Simulation summary

HfSrO3 in Pnma; SevenNet-l3i5 (machine-learned potential); formation energy from the elements: -3.40 eV atom⁻¹; vs experimental value: formation enthalpy -1784 kJ/mol (298 K, Kubaschewski's thermochemical tables)
PdCoFe in P3m1; PBEsol; electronic density of states near the Fermi level (within about 0.4 eV): 1.171 states/eV per atom; electron spin polarization in an energy window around EF: -58.33 %; highest spin moment of any atom: 2.703 μ_B
NiAs-type CrSb in P63/mmc, (11-20) surface, 6.0 Å slab; LDA; electronic density of states near the Fermi level (within about 0.4 eV): 0.741 states/eV per atom; electron spin polarization in an energy window around EF: 22.79 %; highest spin moment of any atom: 3.575 μ_B
Sn2S2SeTe in P3m1, neutral selenium monovacancy, 24-atom simulation cell, with respect to the elemental phases; PBE+D3(BJ); formation enthalpy: 1.44 eV
RuRhAl2, (110) film, about 10 Å thick, with Si for the outermost Al; PBEsol; average nearest-neighbor distance: 2.508 Å; out-of-plane distance between the outermost atoms: 8.384 Å; distance from a substituted site to the nearest host atom in the film: 2.440 Å
SnTi3O8 in Immm, nitrogen incorporated on the oxygen sublattice (site 1 of 3), x_N = 12.5%; HSE06; theoretical largest energy gap near the Fermi level: 2.037 eV; theoretical gap between the highest occupied and lowest unoccupied levels: 2.037 eV; net magnetic moment of the simulation cell (spin only): 1 μ_B; highest spin moment of any atom: 0.594 μ_B
GaIn2PAs2 in P3m1; PBE; cell length a: 4.217 Å; cell length c: 10.38 Å
Zr3HfSi4Se2S2 in I4mm; PBEsol; formation energy from the elements: -1.23 eV atom⁻¹
AlH3 in Pnnm, (010) surface, 7.3 Å film; r²SCAN (remark: doubtful: the cells may differ in a second way, such as a distortion that only some of them made, so their differences needn't come from the stated change); E_vac − E_VBM: 7.44 eV
Sr4SSe3 in R-3m, P substituting for S, 1 in 4; PBE; cell length a: 4.437 Å; cell length c: 43.03 Å; ⟨d⟩ from the doped site to its 6 NNs: 3.107 Å; ΔV/V (per-atom volumes): 0.635 %
GaInSb2 in P3m1, (11-20) surface, 9.1 Å film; LAK (remark: doubtful: it includes the strain energy of another functional's geometry); surface energy per unit area: 0.39 J/m2
rutile CrO2, (1 0 0) surface, 6.6 Å slab; PBE; electronic density of states near the Fermi level (within about 0.2 eV): 0.398 states/eV per atom; electron spin polarization in an energy window around EF: 99.99 %; highest spin moment of any atom: 2.311 μ_B
WO2 in P21/c; PBEsol; formation energy from the elements: -1.74 eV atom⁻¹; vs experimental value: formation enthalpy -134 kcal/mol
Li in Fm-3m; MACE-MPA-0 (machine-learned potential); modulus of rigidity (Hill average): 3.91 GPa; VRH-averaged elastic modulus E: 10.65 GPa; single-crystal elastic constant C11: 13.29 GPa; single-crystal elastic constant C12: 12.69 GPa; single-crystal elastic constant C44: 11.62 GPa; Voigt-Reuss-Hill Poisson ratio ν_VRH: 0.362; vs experimental value: Li (Im-3m): Poisson's ratio 0.381 (acoustic pulse-echo); Li (bcc, Im-3m): Young's modulus 11.7 GPa; Li (β (bcc, A2), Im-3m): shear modulus 4.2 GPa
PtCu in P4/mmm, (1 1 0) surface, 5.9 Å slab; PET-OMat-S (machine-learned potential); surface energy per unit area: 1.80 J/m2
Ca2Si2As3Br3 in Cm, (0 1 0) surface, 4.1 Å slab; PBEsol; theoretical energy gap: 1.55 eV
Ge3Si in P3m1, neutral germanium monovacancy (site 3 of 6), 32-atom simulation cell; PBE; average outward displacement of the defect's nearest neighbors: -0.199 Å; greatest distance moved by any host atom: 0.456 Å
NbTaY3La3O14 in P1; r²SCAN; mass per unit volume: 6.361 g/cm3; average nearest-neighbor distance: 2.106 Å; cell length a: 6.543 Å; unit-cell parameter b: 6.573 Å; cell length c: 7.646 Å; mean separation ⟨d⟩ between tantalum and its 6 closest neighbors: 1.989 Å
GeSiC2 in P3m1, arsenic incorporated on the carbon sublattice (next to 3 Si), 1/18 substitution; PBE+D3(BJ); theoretical largest energy gap near the Fermi level: 0.959 eV; theoretical gap between the highest occupied and lowest unoccupied levels: 0.000 eV
Al2Ru in P-3m1, (10-10) surface, 14.8 Å slab; PBEsol; surface energy per unit area: 1.79 J/m2
As4SeS5, sheet; HSEsol; electron affinity (EA): 3.49 eV
Si2CGe in Pmn21, boron incorporated on the carbon sublattice, x_B = 25%; TPSS; electronic density of states near the Fermi level (within about 0.4 eV): 0.098 states/eV per atom
CdHgS2 in R3m; r²SCAN; cell length a: 4.182 Å; cell length c: 20.44 Å
marcasite FeTe2 in Pnnm; r²SCAN; cell length a: 5.242 Å; unit-cell parameter b: 6.242 Å; cell length c: 3.877 Å; vs experimental value: a = 5.29, b = 6.27, c = 3.86 Å (on the paper's own axes)